DFT results

Experimentally, BiSbO4 (C2/c) has a static permittivity of 20.1 (powder, dielectric measurement at 1 MHz). Within r²SCAN+D4, kyawthuite (BiSbO4) is found to have a static k value of 20.1.

When GaP (F-43m) is measured, the highest zone-centre phonon is 367.3 cm⁻¹ (zinc blende, 300 K, Raman scattering). Within revPBE, zinc-blende GaP (space group F-43m) (remark: without LO-TO splitting) is found to have an ω_max(Γ) of 339 cm-1.